DFT results

Measurements on Al (Fm-3m) find a volume of 16.60 Å³/atom (diffraction). Within DFT-r2SCAN, Al [Fm-3m] is found to have a volume of 15.9 Å³/atom.

Within PET-MAD-S 1.6 (machine-learned potential), ZnLa2O4 [I4/mmm] is found to have a volume of 13.7 Å³/atom.

Within DFT-r2SCAN, Ti3Al3C5 [P63/mmc] is found to have a volume of 10.6 Å³/atom.

Within DFT-PBEsol, CrNbCSi [R3m] is found to have a volume of 12.2 Å³/atom.

Si4GeSn3 [R3m] (+1.6% biaxial strain in the (0001) plane) was studied in DFT-PBEsol, where its volume equals 25.9 Å³/atom.

Measurements on TaC (Fm-3m) find a volume of 11.04 Å³/atom (diffraction). rocksalt TaC [Fm-3m] was studied in DFT-PBE, where its volume equals 11.2 Å³/atom.

Mg2PtCd [P63/mmc] was studied in PET-OMAD-S (machine-learned potential), where its volume equals 19.2 Å³/atom.

BaCaTi2O6 [Imm2] (+1% biaxial strain in the (100) plane) was studied in rigid-ion Morse (force field) (remark: doubtful), where its volume equals 12.3 Å³/atom.

Within DFT (LDA), BaZnBiF [P4/nmm] is found to have a volume of 23.1 Å³/atom.

Within PBE+D3(BJ), Sn3Se4Te2 [P-3m1] (+2% biaxial strain in the (0001) plane) is found to have a volume of 27.0 Å³/atom.

CdHgSeTe [P3m1] (-2% biaxial strain in the (0001) plane) was studied in DFT-PBE, where its volume equals 32.7 Å³/atom.

FeTaO2Se2 [P2/m] (-1.5% uniaxial strain along [001]) was studied in PET-OMat-S (machine-learned potential), where its volume equals 16.7 Å³/atom.

AlInO3 [R3c] (+1.6% biaxial strain in the (0001) plane) was studied in DFT-PBEsol, where its volume equals 10.4 Å³/atom.

Experimentally, BaFBr (P4/nmm) has a volume of 25.20 Å³/atom (diffraction). PbFCl-type BaFBr was studied in DFT-PBE, where its volume equals 26.4 Å³/atom.

Within DFT-r2SCAN, TiTaSi4 [F222] (+1% biaxial strain in the (010) plane) is found to have a volume of 14.5 Å³/atom.

Within DFT-PBEsol, CSi7 [Cm] (+0.75% biaxial strain in the (001) plane) is found to have a volume of 17.3 Å³/atom.

Within MACE-MPA-0 (machine-learned potential), MnFeCo3Ni3 [R-3m] (-1.5% biaxial strain in the (0001) plane) is found to have a volume of 11.0 Å³/atom.

Within MACE-MPA-0 (machine-learned potential), Mn2Cu3 [C2/m] (+2% biaxial strain in the (001) plane) is found to have a volume of 13.0 Å³/atom.

Rh2CdSn [Fm-3m] was studied in vdW-DF2, where its volume equals 18.6 Å³/atom.

BTiN2Cl [I-4m2] was studied in vdW-DF-cx, where its volume equals 12.0 Å³/atom.

BaPbSn2S4 [C2/m] (+1.5% biaxial strain in the (010) plane) was studied in DFT-PBEsol, where its volume equals 27.0 Å³/atom.

LiNa2SbI6 [P4/m] was studied in SevenNet-l3i5+D3(BJ) (machine-learned potential), where its volume equals 36.7 Å³/atom.

Within DFT-PBE, GaScN2 [Cm] is found to have a volume of 13.2 Å³/atom.

HfZrTiO6 [P3m1] was studied in SevenNet-0 (machine-learned potential), where its volume equals 10.6 Å³/atom.